Simulation summary

cubic Rb2S, -1.6% biaxial strain in the (001) plane; MS2; volume 38 A^3/atom; vs measured: unstrained Rb2S (Fm-3m): volume = 37.31 Å³/atom (diffraction)
B2 RuAl [Pm-3m]; PBEsol; a-axis length 2.976 Å; crystal density 8.070 g/cm^3; average nearest-neighbor distance 2.577 Å; minimum first-shell coordination distance d_min of Ru 2.577 Å; maximum first-shell Ru–neighbour separation r_max 2.577 Å; vs measured: a = 2.992 Å (quoted from Fleischer et al.), density = 7.87 g/cm³ (CsCl type (B2), theoretical density)
Sr2N [R-3m], on the lattice of Ca2N; PET-OMAD-S (machine-learned potential); C11 96.79 GPa; C12 45.54 GPa; C13 6.02 GPa; C33 3.58 GPa; C44 -2.65 GPa
B2AsSb [R3m]; LDA; electron effective mass m* 0.30 m0
Ta2WN3 [P-6m2]; PBEsol; C33 767.5 GPa; C44 180.6 GPa; direction-averaged Drude plasma frequency 4.482 eV; ab-plane unscreened plasma frequency 4.792 eV; unscreened plasma frequency along c 3.787 eV; ρ0λ averaged over transport directions 11.97 10⁻¹⁶ Ω m²
rutile-type IrO2, at 3 GPa; PBEsol+SOC; average DOS within approximately ±0.2 eV of the Fermi level 0.446 states/eV per atom
CaNi2Si2 [I4/mmm]; PBEsol; volume 15 A^3/atom
zinc blende GaP [F-43m]; PBEsol; calculated energy band gap 1.5 eV; vs measured: band gap = 2.24 eV (sphalerite, 298 K)
hcp Rb; PW91 (remark: doubtful); average Fermi velocity 6.668 10⁵ m/s
rock salt MgSe, at 6 GPa; GW (G₀W₀@LDA); calculated energy band gap 2.9 eV; vs measured: MgSe (zinc blende, F-43m) at ambient pressure: band gap = 4.05 eV (300 K)
AlH3 [R-3c], at 6 GPa; GW (G₀W₀@PBE); calculated energy band gap 4.7 eV; vs measured: AlH3 (R-3c) at ambient pressure: optical gap = 3.72 eV (powder, UV-vis diffuse reflectance absorption edge)
β-Sn [I4_1/amd], at 4 GPa; r²SCAN; average DOS within approximately ±0.2 eV of the Fermi level 0.414 states/eV per atom; average Fermi velocity 13.83 10⁵ m/s; direction-averaged Drude plasma frequency 9.389 eV; ab-plane unscreened plasma frequency 9.593 eV; unscreened plasma frequency along c 8.966 eV; ρ0λ averaged over transport directions 8.363 10⁻¹⁶ Ω m²